Mo2SSeTe2 in R3m, no. 160 by r2SCAN+D3(BJ) => lattice constant a 3.385 Å, lattice constant c 39.78 Å, density 7.044 g/cm³, mean distance to the nearest neighbour 2.558 Å
C$_{16}$H$_{10}$ZnN$_4$O$_2$ in P$\bar{1}$, at 3 GPa by r2SCAN+D3(BJ) => lattice constant a 3.470 Å, lattice constant b 8.291 Å, lattice constant c 10.23 Å, density 2.079 g/cm³, mean distance to the nearest neighbour 1.196 Å, shortest distance from C to its first shell of neighbours 1.078 Å
Nb$_4$SiC$_2$P in P$\bar{6}$m2 by DFT-r2SCAN => lattice constant a 3.282 Å, lattice constant c 11.83 Å, density 6.845 g/cm³, mean distance to the nearest neighbour 2.319 Å
Zr$_2$MnCu in Immm, +3% biaxial strain in the (001) plane by DFT-r2SCAN => lattice constant a 6.591 Å, lattice constant b 6.640 Å, lattice constant c 12.54 Å, density 7.283 g/cm³, mean distance to the nearest neighbour 2.792 Å, shortest distance from Cu to its first shell of neighbours 2.802 Å
SnGe in Amm2 by DFT-r2SCAN => lattice constant a 5.543 Å, lattice constant b 10.66 Å, lattice constant c 6.276 Å, density 6.851 g/cm³, mean distance to the nearest neighbour 2.729 Å, shortest distance from Sn to another atom 2.759 Å
Ru$_3$Ni$_2$Al$_5$ in P2/m by DFT-r2SCAN => lattice constant a 6.472 Å, lattice constant b 3.020 Å, lattice constant c 6.500 Å, density 7.260 g/cm³, mean distance to the nearest neighbour 2.508 Å, β of the conventional cell 90.44 °
Si$_3$CO$_8$ in C2 by DFT-r2SCAN => lattice constant a 7.026 Å, lattice constant b 11.16 Å, lattice constant c 4.646 Å, density 2.211 g/cm³, mean distance to the nearest neighbour 1.520 Å, β of the conventional cell 112.4 °
Pt$_4$CoCuAl$_6$ in I4/mmm, +1% biaxial strain in the (001) plane by DFT-r2SCAN => lattice constant a 4.353 Å, lattice constant c 17.39 Å, density 10.73 g/cm³, mean distance to the nearest neighbour 2.582 Å, shortest distance from Al to its first shell of neighbours 2.559 Å, strain normal to the (001) plane -1.356 %
YLuCl$_2$Br$_4$ in C2, -0.75% biaxial strain in the (001) plane by HSE06+D3 => lattice constant a 7.043 Å, lattice constant b 11.87 Å, lattice constant c 6.983 Å, density 3.934 g/cm³, mean distance to the nearest neighbour 2.681 Å, shortest distance from Y to its first shell of neighbours 2.637 Å
SrTi$_3$O$_7$ in P2$_1$/m, +2% uniaxial strain along [100] by DFT-r2SCAN => lattice constant a 6.776 Å, lattice constant b 3.789 Å, lattice constant c 10.68 Å, density 4.196 g/cm³, mean distance to the nearest neighbour 1.904 Å, shortest distance from O to its first shell of neighbours 1.771 Å
CaAgBi in P63mc, at 4 GPa by DFT-r2SCAN => lattice constant a 4.761 Å, lattice constant c 7.579 Å, density 7.966 g/cm³, mean distance to the nearest neighbour 2.928 Å, shortest distance from Bi to its first shell of neighbours 2.850 Å, longest distance from Bi to its first shell of neighbours 3.491 Å [experiment: CaAgBi (P63mc) at ambient pressure: a = 4.802, c = 7.826 Å (powder XRD)]
C15 NbCr$_2$ in Fd$\bar{3}$m, at 4.5 GPa by DFT-r2SCAN => lattice constant a 6.857 Å, density 8.113 g/cm³, mean distance to the nearest neighbour 2.564 Å, shortest distance from Nb to its first shell of neighbours 2.843 Å, longest distance from Nb to its first shell of neighbours 2.969 Å, change in volume -1.748 % [experiment: NbCr2 (Fd-3m) at ambient pressure: density 7.76 g/cm³; NbCr2 (MgCu2 type, Fd-3m) at ambient pressure: a = 6.95 Å]